## rhombohedral ordered AlP0.5Sb0.5 (R3m), at 0.5 GPa
RPBE results
lowest zone-centre optic mode frequency (negative when imaginary): 76.16 cm-1

## PtSe2 (platinum selenide), nanosheet, in-plane uniaxial ε = +1.2%, ⊥ shortest lattice translation
DFT-HSE06 results
VBM depth below vacuum: 6.16 eV

## beta-MgCl2, (0001) in-plane biaxial strain of +0.5%
HSE06@PBE results
calculated minimum vertical band gap: 6.862 eV
observed: unstrained MgCl2 (R-3m): band gap = 9.2 eV

## MoSi2-type AlAu2
DFT-PBEsol results
remark: without LO-TO splitting
ω_max(Γ): 199 cm-1

## Eu2CdZn (P4/mmm), at 2 GPa
LDA (VWN) results
largest local magnetic moment (spin contribution): 6.733 μB

## rhombohedral Sr-Al compound Sr5Al9 (R-3m), +2% biaxial strain parallel to (0001), zero out-of-plane strain
DFT-PBE results
near-Fermi-level density of states (DOS, window half-width ≈ 0.4 eV): 0.456 states/eV per atom
strain energy E_s: 6.448 meV per atom
average of the two in-plane principal stresses (tension taken as positive): 2.000 GPa

## NaTiS2 (R-3m)
DFT-PBE results
near-Fermi-level density of states (DOS, window half-width ≈ 0.2 eV): 0.576 states/eV per atom
average band velocity magnitude at E_F: 3.290 10⁵ m/s

## tetragonal HfTiZr2O8 (hafnium titanium zirconium oxide) (P-42m), +3% strain along the [001] axis, no transverse cell relaxation
DFT-r2SCAN results
average electron effective mass: 2.57 m0

## ideal beta-cristobalite GeO2 (Fd-3m), (110) in-plane biaxial strain of +1%
DFT-PBEsol results
mass density: 2.674 g cm⁻³
mean nearest-neighbor separation: 1.740 Å
minimum distance from Ge to its nearest neighbors: 1.738 Å
longest Ge–neighbour distance in the first coordination sphere: 1.744 Å
out-of-plane strain normal to (110): -1.044 %
observed: unstrained GeO2 (phase not stated): density = 4.228 g/cm³ (298 K)

## cubic ordered Al0.75Ga0.25Sb (P-43m), at 3 GPa
PBE+SOC results
calculated band gap: 0.31 eV

## orthorhombic Pd-Fe-Pt-Ni compound PdFePt2Ni4 (Pmmm)
DFT-PBEsol results
remark: doubtful: it includes the strain energy of another functional's geometry
E_form: -0.10 eV/atom

## monoclinic NiPS3 (C2/m), +3% [100] uniaxial strain
PBE+D3(BJ) results
remark: not the ground state
near-Fermi-level density of states (DOS, window half-width ≈ 0.2 eV): 0.289 states/eV per atom
spin polarization ratio near the Fermi energy: -4.14 %
largest local magnetic moment (spin contribution): 1.187 μB
strain energy E_s: 6.134 meV per atom
tension-positive uniaxial stress: 3.718 GPa
observed: unstrained NiPS3 (monoclinic layered honeycomb, C2/m): ordered moment = 1.05 μB (for Ni, quoted from earlier experiment)

## tetragonal CaCoNiAs2 (calcium cobalt nickel arsenide) (I-4m2), (110) in-plane biaxial strain of +2%
DFT-PBEsol results
near-Fermi-level density of states (DOS, window half-width ≈ 0.2 eV): 0.764 states/eV per atom
spin polarization ratio near the Fermi energy: -25.70 %
largest local magnetic moment (spin contribution): 0.616 μB
strain energy E_s: 3.548 meV per atom
average of the two in-plane principal stresses (tension taken as positive): 1.940 GPa

## rock salt LaAs (Fm-3m), +4.5% biaxial strain parallel to (001), zero out-of-plane strain
DFT-PBE results
mean nearest-neighbor separation: 3.098 Å
minimum distance from As to its nearest neighbors: 3.098 Å
longest As–neighbour distance in the first coordination sphere: 3.237 Å

## B6As5N (P31m)
GFN1-xTB (tight binding) results
hole effective mass m_h* harmonically averaged over directions: 0.326 m0
Voigt–Reuss–Hill shear modulus: 150.9 GPa
E_VRH: 354.3 GPa
single-crystal elastic constant C11: 405.3 GPa
single-crystal elastic constant C12: 85.97 GPa

## orthorhombic FeNiB (iron nickel boride) (Fmmm)
WC results
total magnetic moment per atom: 0.62 μ_B/atom